First-principles data

When Pb<sub>3</sub>Se<sub>2</sub>Te in #164 (+0.75% biaxial strain in the (0001) plane) is calculated with r2SCAN, the volume per atom is 31.2 Å^3/atom.
In experiments on CoFe (Pm-3m), the ordered moment is 2.8 μB (for Fe, ordered alloy, approximate, neutron diffraction and magnetization). We ran PBEsol on CoFe in #166 and found that its mean Fermi velocity ⟨v<sub>F</sub>⟩ is 2.672 10⁵ m/s and its max. atomic spin moment m<sub>s</sub> is 2.258 μ_B.
When Ga3NP2 in P3m1 is calculated with PBE0 (remark: doubtful: the run may have ended in a false, metastable or unconverged electronic or spin state), the computed direct gap E<sub>g</sub>,dir is 0.606 eV.
We ran PBE on CuAuSn in #139 (-3% biaxial strain in the (110) plane) and found that its computed E<sub>gap</sub> is 0.00 eV.
In the lab, unstrained ZnS (10-layer polytype, P63mc) shows a volume of 19.76 Å³/atom (diffraction). We ran PET-MAD-S 1.6 (machine-learned potential) on 10H-ZnS in #186 (-2% uniaxial strain along [1-100]) and found that its volume per atom is 19.4 Å^3/atom.
When zincblende SiGe is calculated with WC, the elastic modulus C<sub>44</sub> is 68.56 GPa, the Hill-averaged Poisson ratio is 0.220, the Vickers hardness (empirical model) is 8.510 GPa, the polycrystalline P-wave velocity is 6.343 km/s, the aggregate shear-wave velocity V<sub>S</sub> is 3.800 km/s and the elastic-constant Debye temperature T<sub>D</sub> is 450.7 K.
We ran revTPSS on MoC in #194 (on the lattice of MoN) and found that its density of electronic states g(E) within roughly 0.2 eV on either side of the Fermi level is 0.327 states/eV per atom.
When Y<sub>4</sub>As<sub>2</sub>O<sub>3</sub> in #187 is calculated with PBEsol, the formation enthalpy is -2.40 eV atom⁻¹.
We ran MACE-MPA-0 (machine-learned potential) on Au<sub>2</sub>ZnSnS<sub>4</sub> in #121 and found that its volume per atom is 23.2 Å^3/atom.
When TaVH in Cm (-1% biaxial strain in the (001) plane) is calculated with r2SCAN, the computed E<sub>gap</sub> is 0.00 eV.
We ran r²SCAN+D3(BJ) on TaWS<sub>2</sub>Se<sub>2</sub> in #156 (remark: doubtful) and found that its density of electronic states g(E) within roughly 0.4 eV on either side of the Fermi level is 0.322 states/eV per atom.
When L10 NiFe in P4/mmm is calculated with LDA (remark: without LO-TO splitting), the highest optical phonon frequency at Γ is 311 1/cm.
Measurements on CuS2 (pyrite type, Pa-3) find a density of 4.24 g/cm³. We ran PBE on CuS<sub>2</sub> in #58 and found that its cell parameter a is 4.719 Å, its lattice constant b is 5.860 Å, its cell parameter along the c axis is 3.628 Å, its density ρ is 4.226 g/cm3, its nearest-neighbor distance averaged over all atoms is 2.176 Å and its shortest S nearest-neighbour distance is 2.034 Å.
We ran PBE on TaNbP<sub>2</sub> in #44 and found that its formation enthalpy is -1.01 eV atom⁻¹.
When MgZn<sub>5</sub>O<sub>6</sub> in #157 is calculated with SevenNet-l3i5+D3(BJ) (machine-learned potential), the volume per atom is 12.1 Å^3/atom.
When hexagonal La<sub>2</sub>O<sub>2</sub>S (+2.4% biaxial strain in the (10-10) plane) is calculated with rSCAN, the orientationally averaged effective hole mass (harmonic average) is 1.228 m_e.
When Mg<sub>3</sub>CoCr<sub>8</sub>O<sub>16</sub> in #8 is calculated with PBE+U, the magnetization M is 0.11 μB/atom.
We ran PBEsol on WNb<sub>2</sub>C<sub>3</sub> in #164 and found that its density of electronic states g(E) within roughly 0.2 eV on either side of the Fermi level is 0.411 states/eV per atom.
As measured, unstrained GaAs (F-43m) has a volume of 22.59 Å³/atom (diffraction). We ran GFN1-xTB (tight binding) on GaAs (-1% uniaxial strain along [111]) and found that its volume per atom is 24.0 Å^3/atom.
We ran PBE on SiO<sub>2</sub> in #5 (+2% biaxial strain in the (001) plane) (remark: doubtful) and found that its total energy per atom referenced to zero strain is 4.913 meV per atom.
We ran GW (G0W0@PBE) on LiAlTe<sub>2</sub> in #166 and found that its computed E<sub>gap</sub> is 0.76 eV.
Experimentally, NbN (Fm-3m) has a volume of 10.47 Å³/atom (diffraction). We ran SevenNet-l3i5 (machine-learned potential) on ε-NbN in #194 (started as P63/mmc (form 1)) and found that its volume per atom is 11.1 Å^3/atom.
We ran r2SCAN on ZrWO<sub>5</sub> in #6 and found that its shortest W nearest-neighbour distance is 1.787 Å and its longest W–X distance (X = first-shell neighbor) is 2.092 Å.
We ran WC on MnFePd<sub>3</sub>Ni<sub>3</sub> in #115 (remark: doubtful: it includes the strain energy of another functional's geometry) and found that its formation enthalpy is -0.06 eV atom⁻¹.
We ran PBE on AlBAs<sub>2</sub> in #8 and found that its average distance from the As site to its first coordination shell is 2.100 Å.
When HfTaSi2 in Cmmm is calculated with PBE (remark: doubtful), the mean Fermi velocity ⟨v<sub>F</sub>⟩ is 5.283 10⁵ m/s.
When Mn<sub>3</sub>NiF<sub>8</sub> in #10 is calculated with PBE+U, the computed E<sub>gap</sub> is 3.26 eV.
We ran PBE on CrFe<sub>3</sub> in #166 (remark: not the ground state) and found that its volume per atom is 10.9 Å^3/atom.
We ran PET-OMAD-S (machine-learned potential) on LaRh<sub>2</sub>As<sub>2</sub> in #129 (+1.5% biaxial strain in the (001) plane) and found that its total energy per atom referenced to zero strain is 3.770 meV per atom and its mean biaxial stress (tension positive) is 1.951 GPa.
We ran revPBE on CdMgSSe in #25 and found that its orientationally averaged effective hole mass (harmonic average) is 0.423 m_e.
We ran PET-OMAD-S+D3(BJ) (machine-learned potential) on ScI<sub>3</sub> in #162 and found that its compression modulus is 18 GPa.
We ran r2SCAN on NbTiWSi<sub>6</sub> in #3 and found that its density of electronic states g(E) within roughly 0.2 eV on either side of the Fermi level is 0.324 states/eV per atom.